Calculated properties

Sc3Co2Ge3 (Cmcm) | PBE | mean atomic volume: 17 A^3/atom [experimental value: volume = 16.76 Å³/atom (diffraction)]
HfTi2Nb2N5 (R3m) | r²SCAN | mean atomic volume: 10 A^3/atom
CdHgSeTe (P3m1) | Stillinger-Weber (force field) | mean atomic volume: 31 A^3/atom
ordered In0.75Ga0.25N (P3m1) | GFN1-xTB (tight binding) | mean atomic volume: 16 A^3/atom
rock-salt rubidium bromide (Fm-3m), biaxially strained by -1% in the (001) plane | SevenNet-l3i5 (machine-learned potential) | mean atomic volume: 43 A^3/atom [experimental value: unstrained RbBr (Fm-3m): volume = 40.65 Å³/atom (diffraction)]
ordered Ta0.5Nb0.5C (P-6), biaxially strained by -1% in the (10-10) plane | PBEsol | mean atomic volume: 12 A^3/atom
N6Nb2Ti3Zr (P3m1), pressurized to 4 GPa | PET-OMAD-S (machine-learned potential) | mean atomic volume: 10 A^3/atom
C2SbV (P63mc) | r²SCAN | mean atomic volume: 14 A^3/atom